First-principles data

With SOGGA, we obtain for a neutral Xe interstitial in Sr2YS3 (P-3m1) (24-atom cell, from the pure elements) (remark: doubtful: it includes the strain energy of another functional's geometry) a formation energy of 6.5 eV. With N12, we obtain for Hf2WAl3 (#166) a formation energy of -0.3 eV per atom. Calculations on antimony incorporated on the arsenic sublattice in Sc4AsTe3 (#65) (substituted fraction x = 1/4) with DFT-r2SCAN yield a lattice constant a of 8.279 Å, a lattice constant b of 11.65 Å, a lattice constant c of 4.089 Å, a mean distance from the doped site to its 6 nearest neighbours of 2.891 Å and a change in volume per atom of 1.383 %. Calculations on TaIrCu2Ni2 (#44) with SevenNet-l3i5 (machine-learned potential) yield a bulk modulus of 187 GPa. Calculations on silver incorporated on the iron sublattice in LiLa2FeO6 (#148) (substituted fraction x = 1/4) with PBEsol+DMFT (remark: not the ground state) yield a largest lasting moment of a d shell in the paramagnet of 2.843 μB and a largest instantaneous moment of a d shell of 3.111 μB. Calculations on the (10-10) face of Ru4Pt (#194) (9.4 Å slab) with DFT-r2SCAN yield a mean distance to the nearest neighbour of 2.601 Å, a distance between the film's outermost nuclei of 7.573 Å and a shortest distance between two atoms of 2.543 Å. Calculations on Ag2ZnSiTe4 (I-42m) with DFT-r2SCAN yield a computed widest gap near the Fermi level of 0.485 eV and a computed gap between filled and empty levels of 0.485 eV. With DFT-HSE06, we obtain for SnPt11Al4 (#6) (distant dopant pair) a density of states within about 0.4 eV of the Fermi level of 0.169 states/eV per atom. Calculations on Cu3AgCd2Ge2Te8 (#5) with DFT-r2SCAN yield an energy of mixing from Cu2CdGeTe4 and Ag2CdGeTe4 in the I-42m structure of 2.757 meV/atom. With vdW-DF2, we obtain for K4InBr5 (#87) a computed band gap of 3.1 eV. Calculations on Si4GeSn3 (#25) with DFT-HSE06 yield a density of states within about 0.4 eV of the Fermi level of 0.019 states/eV per atom. Calculations on the (10-10) face of Ca2Pd6Ge3 (#189) (18.9 Å slab) with DFT-r2SCAN yield a surface energy of 1.0 J/m². With r2SCAN+SOC, we obtain for the (100) face of AgCu9 (#65) (3.6 Å slab) a work function of 4.6 eV. With HSEsol, we obtain for the (010) face of Ag2GeS3 (#9) (6.0 Å slab) a computed band gap of 2.0 eV. Experimentally, bulk Ag2GeS3 (Cmc21) has a band gap of 1.98 eV (optical absorption edge). Calculations on the (010) face of Ba2Zn2PAsO (#8) (10.1 Å slab) with GAM yield an electron affinity of 2.8 eV. Calculations on the (100) face of ZrTi2In5 (#139) (8.5 Å slab) with DFT-PBEsol yield a work function of 4.2 eV. Calculations on Y2NiZnO6 (#148) with DFT-HSE06 yield a volume of 11 Å³ per atom. With DFT-PBEsol, we obtain for Hf2Pt2InSb (#122) a hole mass (harmonic mean over directions) of 0.418 m_e, a shear modulus (Hill average) of 66.17 GPa, a Young's modulus (Hill average) of 173.0 GPa, an elastic constant C11 of 223.8 GPa and an elastic constant C12 of 112.8 GPa. Calculations on ScIn2GaN4 (C2/m) with DFT-HSE06 yield a computed smallest direct gap of 2.416 eV. With DFT-HSE06, we obtain for Ca4ZnAl (#123) (remark: doubtful: it includes the strain energy of another functional's geometry) a formation energy of -0.1 eV per atom. With BEEF-vdW, we obtain for SnGePt2O8 (Immm) a computed band gap of 0.0 eV. With DFT-HSE06, we obtain for In3As2Sb (#25) a computed gap between filled and empty levels of 0.084 eV. With HSE06+D3(BJ), we obtain for a two-dimensional crystal of Hf3S4Te2 (#12) (layer count 2) a computed band gap of 0.0 eV. Calculations on the (100) surface of Sr2Cu3O5 (Cmmm) (3.9 Å film) with r2SCAN+D3(BJ) yield a surface energy of 1.3 J/m². With optB88-vdW, we obtain for Ac2PH2Br (#164) a computed widest gap near the Fermi level of 1.606 eV and a computed gap between filled and empty levels of 1.606 eV. Calculations on a neutral missing oxygen atom (next to 2 Mg and 2 Ni) in MgNi2O5 (#20) (32-atom simulation cell) with DFT-r2SCAN yield a mean outward shift of the defect site's first shell of neighbours of 0.030 Å and a largest shift of a host atom of 0.616 Å. With DFT-r2SCAN, we obtain for Pb2Sn2SeS3 (#65) a lattice constant a of 8.401 Å, a lattice constant b of 11.91 Å, a lattice constant c of 4.204 Å, a density of 6.529 g/cm³, a mean distance to the nearest neighbour of 2.954 Å and a mean distance from S to its 6 nearest neighbours of 2.961 Å. Calculations on a neutral missing scandium atom (site 2 of 2) in Sc4SnC2Se (#187) (relative to the pure elements, supercell of 32 atoms) with DFT (LDA) (remark: doubtful: it includes the strain energy of another functional's geometry) yield a formation energy of 6.0 eV. Calculations on Sn substituting for Nb (site 1 of 3) in Nb6CN5 (P-6m2) (1 in 24) with DFT-r2SCAN yield a substitution energy of 5.3 eV. Calculations on HfNbSn (I4/mmm) with DFT-PBEsol yield an elastic constant C33 of 256.9 GPa, an elastic constant C44 of 34.24 GPa and a Poisson's ratio (Hill average) of 0.374. Calculations on lead incorporated on the germanium sublattice in Ti5Ge3 (#193) (substituted fraction x = 1/12) with DFT-PBEsol yield a substitution energy of 2.2 eV. Calculations on gallium incorporated on the zinc sublattice in MgLaZnIn (#216) (substituted fraction x = 1/8) with DFT-r2SCAN yield a computed gap between filled and empty levels of 0.000 eV.